{"compound": "fcc Cd", "method": "LDA", "remark": "doubtful", "mean Fermi velocity [10⁵ m/s]": 15.34}
{"compound": "hcp Zn", "space_group": "P63/mmc", "system": "+2% uniaxial strain along [0001], other dimensions held", "method": "PBE+D3(BJ)", "remark": "doubtful", "mean Fermi velocity [10⁵ m/s]": 14.56, "energy relative to the unstrained cell [meV/atom]": 2.902}
{"compound": "Ni3Al", "space_group": "No. 225", "system": "lattice fixed to that of Ni3Sn", "method": "LAK", "mean Fermi velocity [10⁵ m/s]": 2.224, "largest spin moment on one atom [μB]": 0.698, "measured": "unstrained Ni3Al (cubic Cu3Au type (L1_2), Pm-3m): ordered moment 0.075 μB (for Ni, magnetisation)"}
{"compound": "Pd2ScHg", "space_group": "Fm-3m", "method": "PBEsol", "remark": "doubtful", "mean Fermi velocity [10⁵ m/s]": 6.001}
{"compound": "simple cubic Sb", "method": "PBE", "mean Fermi velocity [10⁵ m/s]": 16.12}
{"compound": "CuAlO2", "space_group": "No. 156", "method": "PBE+D3", "mean Fermi velocity [10⁵ m/s]": 1.130}
{"compound": "AuCu3-type YSn3", "system": "under uniaxial strain of -3.6% in the [111] direction", "method": "optB88-vdW", "mean Fermi velocity [10⁵ m/s]": 6.527, "energy relative to the unstrained cell [meV/atom]": 5.532, "uniaxial stress, positive in tension [GPa]": -1.943}
{"compound": "In2NSb", "space_group": "No. 160", "system": "under uniaxial strain of -0.75% in the [11-20] direction", "method": "PBE", "remark": "doubtful", "mean Fermi velocity [10⁵ m/s]": 5.053}